Computed values

Formula & Space group & System & Method & Computed band gap [eV] & lab value \\
\hline
CuNiBaSi & P6₃mc & - & DFT (r2SCAN) & 0.00 & - \\
SnSiGe2 & P3m1 & at 3 GPa & DFT-PBEsol & 0.00 & - \\
WVNbTi & F4̄3m & pressure: 6 GPa & DFT (r2SCAN) & 0.00 & - \\
Ta₂ZrWGe₂ & I4mm & - & HSE12s & 0.00 & - \\
InCdMgKSe₂S₂ & C2 & - & hybrid DFT (HSE06) & 2.44 & - \\
CsH2N & Cm & - & HISS+SOC & 3.78 & - \\
AlLaAg2 & R-3m & - & hybrid DFT (HSE06) & 0.00 & - \\
ZnSn₂PbTe₄ & C2/m & - & hybrid DFT (HSE06) & 0.00 & - \\
In2AsN & P4/mmm & - & r2SCAN+SOC & 0.00 & - \\
V₂CGe MAX phase & - & shear strain of +1.12% between the [11̄00] and [112̄0] directions & hybrid DFT (HSE06) & 0.00 & unstrained V2CGe (MAX phase, P63/mmc): band gap = 0 eV (a metal, no gap) \\
TcBa₂H₇ & Cm & - & DFT (r2SCAN) & 1.79 & - \\
AgCsO₂ & C2/c & - & r2SCANh & 2.43 & - \\
AlZnNi & P4₂/mmc & lattice fixed to that of NiZnGa & SCAN & 0.00 & - \\
Ga₃Zn₃Hf & R3̄m & - & WC & 0.00 & - \\
AlZnSbTe & R3m & under uniaxial strain of +2% in the [11̄00] direction, other dimensions fixed & LC-ωPBE & 6.22 & - \\
Ta2O5 & Cmmm & - & hybrid DFT (HSE06) & 3.63 & Ta2O5 (phase not stated): band gap = 4.0 eV \\
Ag₄BaAs₂ & R3̄m & - & r2SCAN+rVV10 & 0.00 & - \\
CuSiP₂ & P4̄m2 & - & HISS & 0.00 & - \\
C₆H₄ClNO₂ & P1 & pressure: 1 GPa & rVV10 & 2.98 & - \\
RhIr2Al4 & R-3m & on the lattice of RhCo2Al4 & hybrid DFT (HSE06) & 0.00 & - \\
WYN₃ & Pmc2₁ & - & mTASK & 2.31 & - \\
ordered Rb₀.₅K₀.₅SbS₂ & C2 & -0.8% equibiaxial strain in (001) & DD-RSH-CAM & 3.01 & - \\
CuWTiHf & Imm2 & - & hybrid DFT (HSE06) & 0.00 & - \\
HgAgCuI₄ & I4̄ & - & HISS & 2.57 & - \\
BaAsPN₄ & Cc & - & r2SCAN50+SOC & 6.89 & - \\
Ag₂CaGeS₄ & I222 & under uniaxial strain of +1.5% in the [100] direction, other dimensions fixed & evGW0@r2SCAN & 1.54 & - \\
Co₆TiZr₂Ge₃ & Immm & - & DFT (r2SCAN) & 0.00 & - \\
Sn3PtS4Se2Te2 & Cm & - & HSE06+D3(BJ) & 1.06 & - \\
LuGeTe & P4/nmm & - & hybrid DFT (HSE06) & 0.00 & - \\
GaS & R3m & -1.5% equibiaxial strain in (0001) & HSE06+D3(BJ) & 2.48 & GaS (3-layer polytype, R3m): band gap = 2.53 eV (nanostructure, optical) \\
Sn₃Pb₇ & C2/m & +1% equibiaxial strain in (001) & hybrid DFT (HSE06) & 0.00 & - \\
GaYSe₃ & P3m1 & lattice fixed to that of YInSe₃ & HSE06+D3(BJ) & 0.78 & - \\